First-principles data

ScLiO2 in R-3m; TASK; computed band gap: 5.59 eV
NbVRh2Pt2Zn2 in C222; PBEsol (remark: doubtful: it relaxed to a cell whose proportions differ from the given one's by over 8%); mean density of states in a window of roughly ±0.4 eV centred on EF: 0.608 states/eV per atom; electron spin polarization in an energy window around EF: 24.14 %; Hill shear modulus: 85.71 GPa; E_VRH: 229.2 GPa; largest normal-mode wavenumber at the simulation cell's Brillouin-zone center: 264.1 1/cm; maximum atom-resolved spin moment: 0.505 μB
ordered Si0.5Ge0.25Sn0.25 in P3m1, -3% (10-10) biaxial strain; r2SCAN; volume: 23.0 Å³/atom
MnFeNi4Cu2N2 in I4/mmm; optB86b-vdW (remark: not the ground state; doubtful: it includes the strain energy of another functional's geometry); ΔEf: -0.09 eV atom⁻¹
HfCuAl5 in P4/mmm; PBEsol; volume: 16.3 Å³/atom
Sn2Ge4Si3C3 in Cm; PBEsol; volume: 17.8 Å³/atom
Hf2GeN in P63/mmc, +2.4% (0001) biaxial strain; r2SCAN (remark: without LO-TO splitting); maximum zone-center phonon frequency (no LO-TO splitting): 491 1/cm
PbTe in P63/mmc, uniaxially strained by +0.8% along [11-20]; HSE06; a-axis length: 4.531 Å; lattice parameter c: 7.897 Å; density: 7.877 g/cc; mean nearest-neighbour (NN) spacing: 3.281 Å; smallest first-neighbour distance of tellurium: 3.281 Å; distance from Te to its farthest first-shell neighbor: 3.284 Å; vs measured: unstrained PbTe (altaite, Fm-3m): density = 8.16 g/cm³ (293 K)
Zr5Sn in Cmmm; r2SCAN (remark: without LO-TO splitting); maximum zone-center phonon frequency (no LO-TO splitting): 200 1/cm
Pb2HgSnSe4 in R-3m; PBEsol (remark: doubtful: the gap is so narrow that the bands may be crossed or inverted); computed band gap: 0.07 eV
V6Mo in R-3; LDA; mean density of states in a window of roughly ±0.2 eV centred on EF: 1.486 states/eV per atom
MgTlBiCl6 in P312, -1.2% (11-20) biaxial strain; HSE06; volume: 31.7 Å³/atom
AgGaSe2O8 in C2/m, -3% (001) biaxial strain; HSE06; computed band gap: 3.50 eV
RbScO2 in P63/mmc, at 1.5 GPa; r2SCAN; lowest ω_opt(Γ) (< 0 if imaginary): 72.16 1/cm
CaLa2Cu in R-3m; MS-PBEl; mean density of states in a window of roughly ±0.2 eV centred on EF: 1.424 states/eV per atom; Fermi velocity averaged over the Fermi surface: 1.951 10⁵ m/s
SrNb2O6 in P-31m; r2SCAN; volume: 14.4 Å³/atom; vs measured: SrNb2O6 (P21/c): volume = 13.18 Å³/atom (diffraction)
Ta2Sn in P63/mmc; PET-OMat-S (machine-learned potential) (remark: without LO-TO splitting); maximum zone-center phonon frequency (no LO-TO splitting): 203 1/cm
ordered Mg0.5Hg0.5Te in R3m; r2SCAN; lowest ω_opt(Γ) (< 0 if imaginary): 26.50 1/cm; mean phonon thermal conductivity κph at a temperature of 300 K: 2.058 W m⁻¹ K⁻¹; κL perpendicular to c at room temperature: 2.346 W m⁻¹ K⁻¹; lattice thermal conductivity κL along c at room temperature: 1.482 W m⁻¹ K⁻¹; isotropic average of the lattice thermal conductivity tensor at room temperature in the absence of isotopic disorder: 2.076 W m⁻¹ K⁻¹
Lu3CuO6 in P-1, uniaxially strained by +1% along [100]; vdW-DF-C09; computed band gap: 0.44 eV
MgCdZn3O5 in R3m; r2SCAN+D3(BJ); volume: 12.5 Å³/atom
LaOI in P4/nmm; r2SCAN+D3(BJ) (remark: without LO-TO splitting); maximum zone-center phonon frequency (no LO-TO splitting): 462 1/cm
Hg2GeTe4 in I-4; HSE06; volume: 33.5 Å³/atom
C in Fd-3m, -1.2% uniaxial strain along [111]; r2SCAN; a-axis length: 3.547 Å; density: 3.574 g/cc; mean nearest-neighbour (NN) spacing: 1.524 Å; smallest first-neighbour distance of carbon: 1.524 Å; distance from C to its farthest first-shell neighbor: 1.540 Å; average lateral strain: 0.058 %; vs measured: unstrained C (cubic, Fd-3m): density = 3.51 g/cm³; unstrained C (diamond, Fd-3m): a = 3.567 Å (natural diamond)
CuHg2InTe4 in Cm, +1.2% biaxial strain in the (010) plane; MACE-MPA-0 (machine-learned potential); lowest ω_opt(Γ) (< 0 if imaginary): 21.86 1/cm
β1-Cu3Al in Fm-3m, uniaxially strained by +0.75% along [111]; HSE06; lowest ω_opt(Γ) (< 0 if imaginary): 148.5 1/cm
BaCa2F6 in Immm; PET-MAD-S 1.6 (machine-learned potential); bulk modulus: 75 GPa
TiPdAuIn in F-43m, at the lattice parameters of TiPdCuIn; HISS+SOC; computed band gap: 0.00 eV
NbCo3Si4 in R3; GFN1-xTB (tight binding); volume: 12.8 Å³/atom
Pt5InP in P4/mmm; N12-SX; mean density of states in a window of roughly ±0.2 eV centred on EF: 0.134 states/eV per atom
TaNbMo3 in R3m; vdW-DF-cx; volume: 16.3 Å³/atom
MoAlGe in P3212; HSE06; volume: 14.8 Å³/atom
Hf3Au6Zn2Ga in Immm; MACE-MPA-0 (machine-learned potential); ΔEf: -0.42 eV atom⁻¹